Simulation summary

Task: estimate the GW (G₀W₀@PBE) result for AsF5 [I4/m] (+1% biaxial strain in the (001) plane).
Answer: theoretical minimum direct band gap 7.905 eV

Task: estimate the PET-MAD-S 1.6 (machine-learned potential) result for WTiCAl [R3m].
Answer: bulk elastic modulus 152 GPa

Task: estimate the HSEsol result for Li2BiSbO6 [P4/m] (at 12 GPa).
Answer: theoretical VBM–CBM gap 1.44 eV

Task: estimate the DFT-PBE result for Ni2FeSi [Fm-3m] (on the lattice of Ru2FeSi).
Answer: net spin moment 0.84 μB/atom

In experiments on unstrained CuInSe2 (I-42d), the volume is 24.30 Å³/atom (293 K, diffraction).
Q: What does DFT-PBEsol give for CuInSe2 [R3m] (-1% uniaxial strain along [11-20])?
A: The cell volume per atom is 23.9 Å^3/atom.

Experiment gives SiC (β, cubic, F-43m) a formation enthalpy of -65.3 kJ/mol, or -0.338 eV/atom (298 K).
Task: estimate the DFT-PBE result for 14H-SiC [P3m1].
Answer: E_f -0.27 eV/atom

Q: What does HSEsol give for Mg2Zn2S3Se [P3m1]?
A: The theoretical VBM–CBM gap is 2.76 eV.

Q: What does DFT (LDA) give for WNbS2Te2 [P3m1] (-3% uniaxial strain along [11-20]) (remark: doubtful: it includes the strain energy of another functional's geometry)?
A: The strain energy is -10.62 meV/atom.

Q: What does DFT-PBEsol give for Ta2F [C2/m] (remark: doubtful: it relaxed to a cell whose proportions differ from the given one's by over 8%)?
A: The near-Fermi-level density of states (DOS, window half-width ≈ 0.2 eV) is 0.609 states/eV per atom and the mean Fermi velocity ⟨v_F⟩ is 5.038 10⁵ m/s.

Task: estimate the PBE+D3 result for AuInSeTe [P3m1] (at 6 GPa).
Answer: cell volume per atom 27.8 Å^3/atom

Task: estimate the PBE0@PBE result for InAlBN3 [Cmcm].
Answer: theoretical VBM–CBM gap 2.97 eV

Q: What does DFT-PBEsol give for TiCu3O4 [P2/m] (at 3 GPa)?
A: The near-Fermi-level density of states (DOS, window half-width ≈ 0.2 eV) is 0.234 states/eV per atom, the spin polarisation in the vicinity of the Fermi level is -47.11 % and the highest spin moment of any atom is 0.505 μB.

Q: What does DFT-r2SCAN give for SrLaNi3O7 [Cm]?
A: The highest spin moment of any atom is 1.840 μB.

Task: estimate the DFT-PBE result for rutile HfO2 [P42/mnm].
Answer: energy difference ΔE with respect to the Pca21 phase -2.12 meV/atom

Task: estimate the PET-MAD-S 1.6 (machine-learned potential) result for BeZnSeTe [P3m1].
Answer: E_f -0.61 eV/atom

Q: What does DFT-PBE give for K5AgS3 [P-62m] (+0.5% biaxial strain in the (0001) plane)?
A: The strain energy is -0.021 meV/atom and the average in-plane stress (σ_xx + σ_yy)/2 (tensile > 0) is 0.273 GPa.

Q: What does DFT-PBE give for WMo2N3 [Cm]?
A: The cell volume per atom is 10.1 Å^3/atom.

Measurements on CsBr (Pm-3m) find a band gap of 7.18 eV.
Task: estimate the DFT-PBE result for B1 CsBr.
Answer: theoretical VBM–CBM gap 4.26 eV

Q: What does DFT-PBEsol give for Ga3AlSb4 [Cm] (-1.2% biaxial strain in the (001) plane)?
A: The unit-cell parameter a is 14.20 Å, the lattice parameter b is 4.283 Å, the c-axis lattice parameter is 7.558 Å, the mass density is 5.300 g cm⁻³, the average nearest-neighbor distance is 2.633 Å and the shortest bond length from Sb to its first coordination sphere is 2.629 Å.

Task: estimate the DFT-PBEsol result for Al4P3As [Amm2] (+2.4% uniaxial strain along [010], other dimensions held) (remark: doubtful).
Answer: mean electronic dielectric constant ε_∞ 8.662 and static refractive index n(0) averaged over directions 2.943

As measured, AlN (P63mc) has a band gap of 6.2 eV (wurtzite, 300 K, direct).
Task: estimate the GW (G₀W₀@LDA) result for AlN.
Answer: theoretical minimum direct band gap 5.917 eV

Q: What does DFT-PBE give for GeSiCSn [Pmm2]?
A: The near-Fermi-level density of states (DOS, window half-width ≈ 0.2 eV) is 0.369 states/eV per atom and the mean Fermi velocity ⟨v_F⟩ is 7.178 10⁵ m/s.

In experiments on MnPt3 (Pm-3m) at ambient pressure, the volume is 14.80 Å³/atom (diffraction).
Q: What does DFT-r2SCAN give for L12 MnPt3 [Pm-3m] (at 1.5 GPa)?
A: The cell volume per atom is 14.9 Å^3/atom.

Q: What does DFT (LDA) give for SnZnSeTe [R3m]?
A: The cell volume per atom is 28.1 Å^3/atom.

Task: estimate the DFT (LDA) result for PbSnCTe [R3m].
Answer: cell volume per atom 23.5 Å^3/atom

Task: estimate the DFT-PBEsol result for Ag6ZnSn [Pmm2] (remark: without LO-TO splitting).
Answer: highest optical phonon frequency at Γ 174 cm⁻¹

Q: What does PET-MAD-S 1.6 (machine-learned potential) give for InBSF4 [F-43m]?
A: The minimum optical phonon frequency ω_min at the Γ point (imaginary modes negative) is -74.70 cm⁻¹.

When GaAl2N3 (alloy, P63mc) is measured, the band gap is 4.87 eV (film, optical transmittance and reflectance).
Q: What does HSE06@PBE give for GaAl2N3 [Cm] (-2.4% uniaxial strain along [100])?
A: The theoretical minimum direct band gap is 4.505 eV.

Q: What does MACE-MPA-0 (machine-learned potential) give for SnSi4Ge5 [R3m] (-2.25% biaxial strain in the (0001) plane)?
A: The strain energy is 10.38 meV/atom and the average in-plane stress (σ_xx + σ_yy)/2 (tensile > 0) is -3.302 GPa.

Q: What does rSCAN give for Mg3CdF8 [Cmmm]?
A: The theoretical VBM–CBM gap is 5.66 eV.

Task: estimate the PBE+U result for HgCrSbO4 [Pnma].
Answer: unit-cell parameter a 11.40 Å, lattice parameter b 6.827 Å and c-axis lattice parameter 5.978 Å

Q: What does CHGNet 0.3.0 (machine-learned potential) give for AlVO4 [I-4m2] (-0.5% biaxial strain in the (100) plane)?
A: The strain energy is 0.367 meV/atom and the average in-plane stress (σ_xx + σ_yy)/2 (tensile > 0) is -1.003 GPa.